Computed values

Compound & Symmetry & System & experiment & Method & Static dielectric constant κ \\
\hline
CsRb3Sb2F10 & Amm2 & - & - & DFT (r2SCAN) & 7.1 \\
YTeF & #63 & - & - & DFT (r2SCAN) & 13.3 \\
BiLi$_{2}$RbBr$_{3}$Cl$_{3}$ & #1 & +1% biaxial strain in the (100) plane, other dimensions held & - & DFT (PBEsol) & 9.4 \\
Mg2Zn3SSe4 & Cm & - & - & DFT (PBEsol) & 8.8 \\
SiGe3N4O2 & P1 & - & - & DFT (r2SCAN) & 6.8 \\
scheelite-type YVO4 & I41/a & - & YVO4 (I41/amd): static permittivity 9.9 (polycrystal, microwave dielectric measurement) & DFT (r2SCAN) & 15.6 \\
BaPtTeO6 & P312 & - & - & DFT (PBEsol) & 9.9 \\
Sb$_{2}$Ga$_{2}$S$_{5}$Se & #5 & - & - & DFT (PBEsol) & 25.2 \\